MgMnSe2 (space group #115), (001) biaxial strain, ε = +2% by LDA (VWN) → largest on-site spin moment 4.201 μ_B
CoTeMoO6 (space group #18) by r²SCAN+rVV10 (remark: not the ground state) → largest on-site spin moment 2.646 μ_B [lab value: ordered moment = 3.59 μB (for Co, 2 K, powder neutron diffraction)]
La3Mn2O7 (space group I4/mmm) by GGA-PBEsol (remark: doubtful: differences from other cells or methods may come from unequal k-meshes, smearings or other settings) → largest on-site spin moment 2.717 μ_B
Sr2Cr3As2O2 (space group I4/mmm), spins ferromagnetic by HSE06 → largest on-site spin moment 3.445 μ_B [lab value: Sr2Cr3As2O2 (I4/mmm): ordered moment = 3.1 μB (for Cr, 4 K, neutron powder diffraction)]
MnCu2SO6 (space group #146) by mBEEF → largest on-site spin moment 4.497 μ_B
inverse Heusler Mn2CoAl (space group F-43m) by LDA (remark: doubtful) → largest on-site spin moment 2.186 μ_B
VSnO4 (space group #31) by r²SCAN → largest on-site spin moment 0.894 μ_B
L12 PuAl3, +4.5% biaxial strain parallel to (001), zero out-of-plane strain by GGA-PBEsol (remark: doubtful: the result may have an error that comes from the set-up or the analysis) → largest on-site spin moment 4.943 μ_B
NiCO5 (space group P1), spins parallel by LDA+U → largest on-site spin moment 1.457 μ_B
CuF3 (copper(III) fluoride) (space group #12), strained +3% in shear between [010] and [001] by r²SCAN+D3(BJ) → largest on-site spin moment 1.124 μ_B, median energy of optical transitions 3.580 eV, strain energy E_s 0.411 meV per atom, shear stress 0.369 GPa
SrCuCrS3 (space group #63), uud state by SCAN0 → largest on-site spin moment 3.044 μ_B
CaBi3Fe3TiO12 (space group #146), with the lattice vectors of SrBi3Fe3TiO12 by HSE06 → largest on-site spin moment 4.150 μ_B
La2FeO4 (space group #69) by HSE06 → largest on-site spin moment 3.596 μ_B
InFeI3 (space group C2/m) by rev-vdW-DF2 → largest on-site spin moment 3.251 μ_B
CsTmS2 (space group #166), (0001) biaxial strain, ε = +2% by AM05 → largest on-site spin moment 1.621 μ_B
Sm2CrMoO8 (space group #119), uniaxially strained by +4.5% along [001], zero transverse strain by HISS → largest on-site spin moment 4.929 μ_B